{"compound": "pyrite-type SnO2", "space_group": "Pa-3, no. 205", "system": "at a pressure of 4 GPa", "method": "rigid-ion Morse (force field)", "mean atomic volume [Å³/atom]": 10.9, "experiment": "SnO2 (P42/mnm) at ambient pressure: volume 11.92 Å³/atom (diffraction)"}
{"compound": "Ag4Cl3Br", "space_group": "P4/mmm, no. 123", "method": "GFN1-xTB (tight binding)", "mean atomic volume [Å³/atom]": 19.9}